Formula	Space group	Case	Method	Result	measured
epsilon-Cu3Sn	Pmmn	-2% uniaxial strain along [001]	PBEsol	lattice constant a 4.294 Å; lattice constant b 5.490 Å; lattice constant c 4.687 Å; density 9.299 g/cm³; mean distance to the nearest neighbour 2.601 Å; shortest distance from Sn to its first shell of neighbours 2.690 Å	Cu3Sn (Pmmn): a = 4.32, b = 5.49, c = 4.74 Å (diffraction, on the paper's own axes); unstrained Cu3Sn (orthorhombic Cu3Ti type, Pmmn): density = 8.9 g/cm³
TiPtS₄	#10	-	PBE+D3(BJ)	lattice constant a 5.420 Å; lattice constant b 3.483 Å; lattice constant c 5.775 Å; density 5.656 g/cm³; mean distance to the nearest neighbour 2.409 Å; β of the conventional cell 91.80 °	-
Ba₃Ca	#194	-	r2SCAN	lattice constant a 8.743 Å; lattice constant c 7.226 Å; density 3.138 g/cm³; mean distance to the nearest neighbour 4.333 Å; shortest distance from Ca to another atom 4.372 Å	-
AlGa₂N₃	#44	-	PBEsol	lattice constant a 3.154 Å; lattice constant b 9.458 Å; lattice constant c 4.453 Å; density 5.212 g/cm³; mean distance to the nearest neighbour 1.909 Å; shortest distance from Ga to its first shell of neighbours 1.946 Å	-
CdZn₄Te₅	#119	-	PBEsol	lattice constant a 4.344 Å; lattice constant c 30.87 Å; density 5.769 g/cm³; mean distance to the nearest neighbour 2.650 Å; shortest distance from Te to its first shell of neighbours 2.631 Å; longest distance from Te to its first shell of neighbours 2.786 Å	-
CdSnCl₄	-	sheet	PBE	lattice constant a 4.045 Å; lattice constant b 7.152 Å; mean distance to the nearest neighbour 2.710 Å; height between the outermost atoms 2.994 Å	-
beta-Sn3N4	P63/m	-1.5% uniaxial strain along [0001]	PBEsol	lattice constant a 8.869 Å; lattice constant c 3.384 Å; density 5.939 g/cm³; mean distance to the nearest neighbour 2.026 Å; shortest distance from N to its first shell of neighbours 2.025 Å; longest distance from N to its first shell of neighbours 2.061 Å	unstrained Sn3N4 (γ, spinel, Fd-3m): density = 7.42 g/cm³
β-tin	-	-	PBE	lattice constant a 5.930 Å; lattice constant c 3.228 Å; density 6.947 g/cm³; mean distance to the nearest neighbour 3.073 Å; shortest distance from Sn to another atom 3.073 Å	a = 5.832, c = 3.182 Å (beta (white tin), 298 K, average of several determinations), density = 7.28 g/cm³ (white (β), 298 K)
TiCoSi	#189	+0.5% biaxial strain in the (0001) plane	PBE	lattice constant a 6.054 Å; lattice constant c 3.697 Å; density 5.727 g/cm³; mean distance to the nearest neighbour 2.421 Å; shortest distance from Si to its first shell of neighbours 2.340 Å; longest distance from Si to its first shell of neighbours 2.619 Å	-
KLaZr₂O₆	#121	-1.2% biaxial strain in the (001) plane	r2SCAN	lattice constant a 5.677 Å; lattice constant c 8.486 Å; density 5.542 g/cm³; mean distance to the nearest neighbour 2.193 Å; shortest distance from Zr to its first shell of neighbours 2.080 Å; longest distance from Zr to its first shell of neighbours 2.121 Å	-
Sc₂GaAlO₆	#187	-	PBEsol	lattice constant a 3.254 Å; lattice constant c 11.61 Å; density 4.408 g/cm³; mean distance to the nearest neighbour 1.939 Å; shortest distance from O to its first shell of neighbours 1.857 Å; longest distance from O to its first shell of neighbours 2.126 Å	-
CoCuSi₄	#166	+1.5% biaxial strain in the (0001) plane	PBEsol	lattice constant a 3.911 Å; lattice constant c 18.60 Å; density 4.749 g/cm³; mean distance to the nearest neighbour 2.321 Å; shortest distance from Si to its first shell of neighbours 2.272 Å; longest distance from Si to its first shell of neighbours 2.769 Å	-
silicon carbide	#186	+0.5% biaxial strain in the (0001) plane	PBEsol	lattice constant a 3.096 Å; lattice constant c 40.27 Å; density 3.188 g/cm³; mean distance to the nearest neighbour 1.892 Å; shortest distance from Si to its first shell of neighbours 1.890 Å; longest distance from Si to its first shell of neighbours 1.896 Å	unstrained SiC (moissanite, P63mc): density = 3.22 g/cm³ (synthetic)
FeB-type titanium monosilicide	-	at 20 GPa	PBE	lattice constant a 6.247 Å; lattice constant b 3.532 Å; lattice constant c 4.844 Å; density 4.721 g/cm³; mean distance to the nearest neighbour 2.403 Å; shortest distance from Si to its first shell of neighbours 2.330 Å	TiSi (FeB type, Pnma) at ambient pressure: density = 4.34 g/cm³; TiSi (Pnma): a = 6.55, b = 3.64, c = 4.99 Å (published cell of synthetic TiSi, on the paper's own axes)
zinc-blende GaN	F-43m	-	PBE	lattice constant a 4.550 Å; density 5.905 g/cm³; mean distance to the nearest neighbour 1.970 Å	a = 4.502 Å (zincblende, grown from Na-Ga melt), density = 6.095 g/cm³ (zincblende)
cobalt tetraphosphide	#71	-	PBE+D3(BJ)	lattice constant a 3.254 Å; lattice constant b 4.772 Å; lattice constant c 9.013 Å; density 4.339 g/cm³; mean distance to the nearest neighbour 2.320 Å	-